Computed values

1. Al2 Cu1, (101) film, about 8 Å thick, with Rh for the outermost Cu: DFT (PBEsol) mean distance to the nearest neighbour 2.446 Å, height between the outermost atoms 6.373 Å, distance from a replaced site to the nearest atom of the rest of the film 2.436 Å
2. N1 W1 (P6_3/mmc), Bi at the W position (BiW) (site 1 of 2), 6.25% Bi: r2SCAN+rVV10 (remark: doubtful: differences from other cells or methods may come from unequal k-meshes, smearings or other settings) density of states within about 0.4 eV of the Fermi level 0.337 states/eV per atom
3. Al1 Ga1 P2 (P3m1), neutral Al monovacancy (VAl) (site 3 of 3), 36-atom cell: DFT (PBE) (remark: doubtful) net spin moment of the cell 0.924 μB
4. Co1 Hf1 Ni1 Si2 (C2/m): r2SCAN+SOC density of states within about 0.4 eV of the Fermi level 0.590 states/eV per atom
5. Pt1 W1 (P4/mmm), (101) surface plane, 11.4 Å film: DFT (PBE) work function 5.17 eV
6. Ag3 Cr3 S2 Se1 Te3 (Cm): PET-OMat-S (machine-learned potential) highest zone-centre vibration of the computed cell 253.2 cm⁻¹, energy of mixing from AgCrSeTe and AgCrSTe in the R3m structure -0.503 meV/atom
7. rocksalt CdS, P at the S position (PS), 1 in 16: DFT (PBEsol) calculated gap between filled and empty levels 0.000 eV
8. tetragonal ZrAl3, Y at the Zr position (YZr), 25% Y: DFT (PBEsol) density of states within about 0.4 eV of the Fermi level 0.289 states/eV per atom
9. B31 RhGe: MACE-MPA-0 (machine-learned potential) volume 15.5 Å³/atom [experiment: volume = 15.01 Å³/atom (diffraction)]
10. Al5 Co1 (P2/m), neutral Al-on-Co antisite (AlCo), 36-atom cell, Al-rich: DFT-LDA (remark: doubtful: it includes the strain energy of another functional's geometry) formation energy -0.13 eV
11. Mo1 Se1 Te1 (Cm), sheet, 3 layers: HSE06 hybrid DFT (remark: doubtful) ionization potential 4.59 eV
12. Zr2Sn2S4Te3Se, sheet: PET-OMAD-S (machine-learned potential) formation energy -0.74 eV/atom